ZnCdSSe [Cm], at 0.5 GPa / HSE06 / theoretical smallest direct gap: 2.147 eV; vs expt.: Cd0.5Zn0.5S0.5Se0.5 (wurtzite, P63mc): band gap = 2.45 eV (film, 300 K, optical transmission)
NaAlI4 [I-4] / r2SCAN (remark: doubtful) / lattice constant c: 10.99 Å